## SnLa₂CaO₆ [R3, No. 146]
GGA-PBEsol results
remark: without LO-TO splitting
top optical phonon: 611 cm-1

## Ag₃SO₄F [P4̄3m, No. 215]
HSE results
remark: without LO-TO splitting
top optical phonon: 1083 cm-1

## thortveitite-type Sc2Ge2O7 [C2/m], -1.5% biaxial strain in the (100) plane
MACE-MPA-0+D3(BJ) (machine-learned potential) results
remark: without LO-TO splitting
top optical phonon: 951 cm-1

## Co₂N [Pnnm, No. 58], applied [010]–[100] shear of +1.8%
GGA-PBEsol results
remark: without LO-TO splitting
top optical phonon: 660 cm-1

## WLaO₄ [Cmmm, No. 65]
GGA-PBEsol results
remark: without LO-TO splitting
top optical phonon: 784 cm-1

## Na2SrOsO6 [Fm-3m]
GGA-PBEsol results
remark: without LO-TO splitting
top optical phonon: 863 cm-1

## As₂Se₃ [P3̄m1, No. 164]
HSE06+D3 results
remark: without LO-TO splitting
top optical phonon: 270 cm-1

## ordered CuGa₀.₅Al₀.₅Se₀.₅S₁.₅ [P1, No. 1]
r²SCAN results
remark: without LO-TO splitting
top optical phonon: 432 cm-1

## SrS2 [C2/c]
GGA-PBEsol results
remark: without LO-TO splitting
top optical phonon: 426 cm-1
measured: SrS2 (C2/c): highest zone-centre phonon = 474 cm⁻¹ (nanostructure, Raman)

## CuGePTe [R3m, No. 160]
WC results
remark: without LO-TO splitting
top optical phonon: 361 cm-1

## CdNiBa₂ [R3m, No. 160]
PET-OMat-S (machine-learned potential) results
remark: without LO-TO splitting
top optical phonon: 144 cm-1

## GaAgAu₂ [P4/mmm, No. 123]
PET-OMat-S (machine-learned potential) results
remark: without LO-TO splitting
top optical phonon: 138 cm-1

## ordered ZnSn₀.₅Si₀.₅N₂ [I4̄, No. 82], ε_biax = +2% in the (001) plane
r²SCAN results
remark: without LO-TO splitting
top optical phonon: 784 cm-1

## Co₃V₂ [I4/mmm, No. 139], at 4 GPa
SevenNet-l3i5 (machine-learned potential) results
remark: without LO-TO splitting
top optical phonon: 306 cm-1

## InAuY [P6̄2m, No. 189], lattice fixed to that of YPdIn
GGA-PBEsol results
remark: without LO-TO splitting
top optical phonon: 190 cm-1

## In₄NAs₂Sb [I4̄, No. 82]
r²SCAN results
remark: without LO-TO splitting
top optical phonon: 459 cm-1

## Cu₃AsS₄ [P4̄3m, No. 215], at 0.5 GPa
SevenNet-0 (machine-learned potential) results
remark: without LO-TO splitting
top optical phonon: 280 cm-1

## Ta2NbWRu2 [Cmmm], at 10 GPa
GGA-PBEsol results
remark: without LO-TO splitting
top optical phonon: 258 cm-1

## AgSbF6 [R-3], at 6 GPa
HISS results
remark: without LO-TO splitting
top optical phonon: 693 cm-1

## Cs2VI3F [Immm]
PET-OMat-S (machine-learned potential) results
remark: without LO-TO splitting
top optical phonon: 268 cm-1

## Ge₃SSe₂ [C2/c, No. 15]
GGA-PBEsol results
remark: without LO-TO splitting
top optical phonon: 190 cm-1

## GaSbNAs [Pmn21]
GGA-PBEsol results
remark: without LO-TO splitting
top optical phonon: 515 cm-1

## PbSr₂S₃ [P3̄m1, No. 164]
GGA-PBEsol results
remark: without LO-TO splitting
top optical phonon: 256 cm-1

## Al₃Ru₂Mg [P4/mmm, No. 123]
HSE results
remark: without LO-TO splitting
top optical phonon: 431 cm-1

## Hf₅BN₄ [I4/m, No. 87], at 1.5 GPa
r²SCAN results
remark: without LO-TO splitting
top optical phonon: 686 cm-1

## SnMgBaSe₄ [P4/nbm, No. 125]
PET-OMAD-S+D3(BJ) (machine-learned potential) results
remark: without LO-TO splitting
top optical phonon: 329 cm-1

## cubic perovskite CaCsBr₃, -0.5% [001] uniaxial strain
GGA-PBEsol results
remark: without LO-TO splitting
top optical phonon: 215 cm-1

## SnGa₂ZnN₄ [Pmm2, No. 25]
PET-OMat-S (machine-learned potential) results
remark: without LO-TO splitting
top optical phonon: 651 cm-1

## ordered ScP₀.₂₅As₀.₇₅ [Cmmm, No. 65], +1.5% [010] uniaxial strain
PET-OMat-S (machine-learned potential) results
remark: without LO-TO splitting
top optical phonon: 285 cm-1

## ordered Ga₀.₅Al₀.₅P₀.₂₅As₀.₇₅ [Fmm2, No. 42], +1.5% (001) biaxial strain, out-of-plane dimension fixed
r2SCAN+D4 results
remark: without LO-TO splitting
top optical phonon: 405 cm-1

## GaZnAg₂ [Cmmm, No. 65]
HSE results
remark: doubtful: it relaxed to a cell whose proportions differ from the given one's by over 8%; without LO-TO splitting
top optical phonon: 174 cm-1

## wurtzite CdS
PET-OMat-S+D3(BJ) (machine-learned potential) results
remark: without LO-TO splitting
top optical phonon: 296 cm-1
measured: CdS (F-43m): highest zone-centre phonon = 246 cm⁻¹ (film, 4.1 nm, 100 K, in situ resonant Raman)